| formula | space group | system | functional | remark | result | experiment |
|---|---|---|---|---|---|---|
| CaV2O6·4H2O(001) slab | P-1 | terminated by H over H and O | r2SCAN | - | occupied surface-state energy relative to the VBM 0.42 eV; mean in-plane tensile surface stress -0.2 N/m | - |
| Nb3VSe6(0001) slab | P6322 | terminated by a half-occupied layer of V over 3 Se | r2SCAN | - | work function 3.8 eV | - |
| ordered Mg0.5Hg0.5Se | P3m1 | magnesium vacancy | HSE06 | - | (-2/+2) transition level above the valence band 0.59 eV; (-2/+2) transition level below the conduction band 0.55 eV | - |
| L12 scandium trialuminide | - | isolated Ir impurity | r2SCAN | it replaces Al; with a chemical potential of -0.33 eV for the replaced atom | enthalpy of solution from the pure element -1.72 eV | - |
| calcium tantalum oxynitride(100) slab | Pmc21 | terminated by a half-occupied layer of CaO over O | r2SCAN | - | mean in-plane tensile surface stress -1.2 N/m | - |
| beta-tantalum oxynitride | - | - | r2SCAN | - | calculated SOC-corrected minimum direct gap 2.56 eV | smallest direct gap = 2.67 eV (powder, optical) |
| SrLaAuTe2S | Cmcm | (100) surface, ending in SrLaAuTe2S over SrLaAuTe2S, from the bulk band edges | HSE06 | - | VBM depth below vacuum 4.6 eV | - |
| tellurium trioxide | R-3c | tellurium self-interstitial | r2SCAN with HSE06 band edges | - | (+5/+6) transition level above the valence band 0.58 eV; (+5/+6) transition level below the conduction band 2.35 eV; (+4/+5) transition level above the valence band 0.58 eV; (+4/+5) transition level below the conduction band 2.35 eV | - |
| ψ-Au3In2(10-10) slab | - | terminated by Au over AuIn and, on the other side, terminated by AuIn over AuIn | r2SCAN | - | average surface formation energy 0.78 J/m²; tensile surface stress averaged over both faces and all in-plane directions 0.9 N/m | - |
| wurtzite boron phosphide | P63mc | boron self-interstitial | r2SCAN with HSE06 band edges | - | unpaired-spin count for q = +1 0.00; unpaired-spin count for q = 0 1; unpaired-spin count for q = -1 0.00 | - |
| Cu3Sb0.25Fe0.75S4 | I-42m | configurationally random alloy | r2SCAN | - | E_mix -0.3 meV/atom; ΔH_mix/[x(1 − x)] -0.013 eV per shared site; total spin moment per atom 0.28 Bohr magnetons per atom; calculated density 4.50 g cm⁻³; deviation from Vegard's law, (V − V_Vegard)/V_Vegard -0.1 % | - |
| NbSe2 | P63/mmc | - | r2SCAN+rVV10 | - | E_exf per unit area 21.8 meV/Å²; energy of exfoliation 76 meV/atom; interlayer binding energy for an energetically more favourable stacking 22.4 meV/Å²; IE (monolayer) 5.61 eV | - |
| dichromium phosphide(10-10) slab | P-62m | terminated by Cr over P | r2SCAN | - | displacement of surface chromium atoms away from the middle of the slab -0.18 Å | - |
| MgSiAsP | I212121 | substitutional niobium on the silicon site, Δμ at the growth limit of lowest defect ΔHf | r2SCAN with HSE06 band edges | - | defect formation energy at the valence band maximum (q = +1) 1.54 eV; defect formation energy at the valence band maximum (q = 0) 2.42 eV; defect formation energy at the valence band maximum (q = -1) 4.18 eV; defect formation energy at the valence band maximum (q = -2) 6.88 eV | - |
| Ni19Ge12(001) slab | C2 | terminated by NiGe3 over 3 Ni | r2SCAN | - | work function 4.5 eV | - |
| SrAg2GeF8(001) slab | P2/m | terminated by a half-occupied layer of Ag over F, from the bulk band edges | HSE06 | - | VBM depth below vacuum 6.2 eV | - |